Crystal	Space group	Case	measured	Method	Remark	Volume per atom [Å^3/atom]
SnGeBi2S5	R3m	-	-	rVV10	-	26
Ge$_{2}$Sn	I$\bar{4}$m2, tetragonal	-	-	DFT (r2SCAN)	-	27
In7As2Sb5	R3m	-0.75% uniaxial strain along [11-20]	-	PET-MAD-S 1.6 (machine-learned potential)	-	33
PbSbO$_{2}$F	P2$_{1}$/m, monoclinic	-	-	r2SCAN+rVV10	-	17
ordered NaBr$_{0.75}$Cl$_{0.25}$	Pm$\bar{3}$m, cubic	-	-	DFT (LDA)	-	23
KVBrCl$_{5}$	Imm2, orthorhombic	-	-	PET-MAD-S 1.6 (machine-learned potential)	-	29
Sc$_{2}$ZrTiIn$_{2}$	P$\bar{3}$m1, trigonal	-	-	HISS	-	22
delafossite CuInO$_{2}$	-	-0.5% uniaxial strain along [0001]	unstrained CuInO2 (R-3m): volume 13.60 Å³/atom (diffraction)	r2SCAN-L	-	14
In$_{4}$PBi$_{2}$Sb	P$\bar{4}$m2, tetragonal	-	-	PET-OMAD-S (machine-learned potential)	-	34
Ta$_{2}$VPd$_{9}$	P$\bar{3}$m1, trigonal	-	-	DFT-PBEsol	-	15
Cu2ZnSiSe2Te2	Fmm2	+2% uniaxial strain along [001]	-	hybrid DFT (HSE06)	-	24
CuCoS$_{2}$	P2$_{1}$/m, monoclinic	-	-	DFT-PBEsol	-	16
CsNO2	Amm2	-	-	DFT-PBEsol	-	20
NaIrSe$_{2}$	R$\bar{3}$m, rhombohedral	-	-	PET-OMAD-S (machine-learned potential)	-	20
WO$_{2}$Cl$_{2}$	Pmc2$_{1}$, orthorhombic	-	-	SCAN+rVV10	-	23
LaScC	Pmmn, orthorhombic	-	-	optB88-vdW	-	23
BeMgZn$_{2}$S$_{4}$	P$\bar{4}$2m, tetragonal	-	-	DFT-PBEsol	-	19
Sr$_{2}$TiNbO$_{6}$	I4/m, tetragonal	+3% uniaxial strain along [110]	-	DFT-PBEsol	-	13
Cr$_{2}$AlB	P6$_{3}$/mmc, hexagonal	-1.6% uniaxial strain along [11-20]	-	r2SCAN+rVV10	-	11
δ′-NbN	P6$_{3}$/mmc, hexagonal	-	volume 10.55 Å³/atom (diffraction)	DFT (r2SCAN)	-	11
ordered LaP$_{0.5}$Sb$_{0.5}$	P4/mmm, tetragonal	-	-	TM	-	31
ordered SnSe$_{0.5}$Te$_{0.5}$	Pmm2, orthorhombic	-	-	hybrid DFT (HSE06)	-	30
Nd$_{6}$IrO$_{12}$	R$\bar{3}$, rhombohedral	-	-	SevenNet-0 (machine-learned potential)	-	15
Hf$_{2}$RuSi$_{2}$	Immm, orthorhombic	-	-	r2SCAN+rVV10	-	16
InMoO$_{4}$F	C2/m, monoclinic	at 1.5 GPa	-	DFT (LDA)	-	14
AgRhS$_{2}$	R$\bar{3}$m, rhombohedral	-	-	DFT (r2SCAN)	-	19
Cs$_{4}$Mg$_{2}$SnSi	Amm2, orthorhombic	-	-	hybrid DFT (HSE06)	-	46
RbO$_{2}$Cl	Cmcm, orthorhombic	-	-	DFT (r2SCAN)	-	20
Ba$_{2}$IrH$_{5}$	I4mm, tetragonal	-	-	vdW-DF-C09	-	16
Ca2Ga3Al	Cm	-	-	DFT-PBEsol	-	21
Zr3V2CN4	P3m1	-	-	hybrid DFT (HSE06)	doubtful	11
hcp In	P6$_{3}$/mmc, hexagonal	-	In (I4/mmm): volume 26.02 Å³/atom (diffraction)	vdW-DF-C09	-	27